We ran HSE06 on AcLiTeF₂ (No. 166) and found that its calculated band gap Eg is 3.84 eV. When GaAgSiTe₄ (No. 82) is calculated with r2SCAN, the volume is 31.9 Å³/atom. We ran PBE on LiGdCl4 (I41/a) and found that its largest atom-resolved magnetic moment is 6.91 μB, its magnetization is 0.58 T and its magnetic energy difference ΔE = E_other − EFM (lowest-energy other order) is 0.0 meV per magnetic atom. When BaSe₇O₁₅ (No. 6) is calculated with r2SCAN+rVV10, the crystallographic density Dx is 4.50 g/cm³ and the cohesive energy Ec is 3.79 eV/atom. We ran r2SCAN+U+rVV10 on MnNbBr6 (P-31m) and found that its volume is 29.5 Å³/atom. We ran PBE0 on Rb₂BaC₂O₆ (No. 166) and found that its volume is 17.6 Å³/atom. When Fe₂V₄O₁₃ (iron tetrapolyvanadate) (No. 83) is calculated with r2SCAN, the crystallographic density Dx is 2.15 g/cm³ and the cohesive energy Ec is 5.66 eV/atom. Measurements on Fe2V4O13 (phase not stated) find a density of 3.12 g/cm³ (crystalline phase). We ran PBE on BiAgLi₂ (No. 216) (compare: mixture) and found that its DFT-PBE atomic volume is 20.03 Å³/atom and its formation energy (DFT-PBE) is -0.366 eV/atom. Experimentally, it has a volume of 19.10 Å³/atom (diffraction). We ran r2SCAN+U+rVV10 on CrK₃I₃Cl₂ (No. 15) and found that its calculated smallest direct gap is 1.46 eV. When Tc₂MnSrO₆ (No. 137) is calculated with r2SCAN+U, the net magnetization is 0.00 μB/atom. We ran r2SCAN on BaRh2Be2 (I4/mmm) and found that its volume is 17.0 Å³/atom. We ran r2SCAN on (C₃H₃N₃)₂(I₂) (No. 2) and found that its calculated smallest direct gap is 2.45 eV.